r²SCAN gives YZr4N4 (I4/m) a shear modulus of 127 GPa and a Young's modulus of 313 GPa.
r²SCAN predicts that KMgBO3 (P213) has a shear modulus of 26 GPa and a Young's modulus of 69 GPa.
r²SCAN+rVV10 gives CdInSbTe (R3m) a shear modulus of 18 GPa and a Young's modulus of 47 GPa.
r²SCAN+rVV10 predicts that Ba2Sn3O8 (C2/m) has a shear modulus of 36 GPa and a Young's modulus of 98 GPa.
r²SCAN gives LaPdTl (P-62m) a shear modulus of 26 GPa and a Young's modulus of 70 GPa.
r²SCAN predicts that Co5Pt (C2/m) has a shear modulus of 96 GPa and a Young's modulus of 249 GPa.
r²SCAN+rVV10 predicts that Ba2TeBr2 (P-3m1) has a shear modulus of 13 GPa and a Young's modulus of 33 GPa.
r²SCAN+U predicts that Sr4MnTi3O12 (R-3m) has a shear modulus of 119 GPa and a Young's modulus of 294 GPa.
r²SCAN gives LaCoSb2 (P4/nmm) a shear modulus of 37 GPa and a Young's modulus of 94 GPa.
PBEsol predicts that CaTi2N3 (P-3m1) has a shear modulus of 165 GPa and a Young's modulus of 398 GPa.
r²SCAN predicts that YRhGa3Ge (I4mm) has a shear modulus of 45 GPa and a Young's modulus of 116 GPa.
r²SCAN predicts that Cu2GeTe2S (Imm2) has a shear modulus of 26 GPa and a Young's modulus of 68 GPa.
r²SCAN predicts that Cr23C6-type Fe23B6 has a shear modulus of 91 GPa and a Young's modulus of 235 GPa.
r²SCAN+U gives elpasolite Rb2NaCrF6 a shear modulus of 29 GPa and a Young's modulus of 73 GPa.
r²SCAN+rVV10 predicts that TiV2O4 (Fd-3m) has a shear modulus of 62 GPa and a Young's modulus of 168 GPa.
r²SCAN gives CsScMo2O8 (P-3m1) a shear modulus of 19 GPa and a Young's modulus of 47 GPa.
r²SCAN+rVV10 gives Pb2BiTe2Se2 (C2/m) a shear modulus of 16 GPa and a Young's modulus of 41 GPa.
r²SCAN gives chalcopyrite CdSnSb2 a shear modulus of 20 GPa and a Young's modulus of 52 GPa.
r²SCAN gives K4TeO5 (I4) a shear modulus of 15 GPa and a Young's modulus of 39 GPa.
r²SCAN predicts that ZnBeO2 (Pna21) has a shear modulus of 88 GPa and a Young's modulus of 228 GPa.
r²SCAN+U gives Zn2Cr5(PO4)6 (P-1) a shear modulus of 68 GPa and a Young's modulus of 177 GPa.
r²SCAN+rVV10 predicts that Dy4SnTe3 (R-3m) has a shear modulus of 34 GPa and a Young's modulus of 87 GPa.
r²SCAN predicts that TbFe4Al8 (I4/mmm) has a shear modulus of 89 GPa and a Young's modulus of 214 GPa.
r²SCAN gives Sr2AgIn3 (P3m1) a shear modulus of 23 GPa and a Young's modulus of 57 GPa.
r²SCAN gives vanadium(IV) oxide(B) a shear modulus of 65 GPa and a Young's modulus of 174 GPa.
PBEsol gives Ti5NbC3 (C2/m) a shear modulus of 115 GPa and a Young's modulus of 292 GPa.
r²SCAN predicts that Cu23Ag17 (P1) has a shear modulus of 30 GPa and a Young's modulus of 83 GPa.
r²SCAN predicts that Zr4FeN2 (Cmcm) has a shear modulus of 109 GPa and a Young's modulus of 270 GPa.
r²SCAN predicts that cementite-type Pd3P has a shear modulus of 36 GPa and a Young's modulus of 100 GPa.
r²SCAN predicts that thortveitite (scandium pyrosilicate) (C2/m) has a shear modulus of 78 GPa and a Young's modulus of 204 GPa. As measured, it has a Young's modulus of 229 GPa (beta (type C), ceramic, 300 K, nanoindentation).
r²SCAN gives Hf2Se (Pnnm) a shear modulus of 71 GPa and a Young's modulus of 180 GPa.
r²SCAN gives Th2Zn17-type Sm2Fe15Al2 (R-3m) a shear modulus of 63 GPa and a Young's modulus of 161 GPa.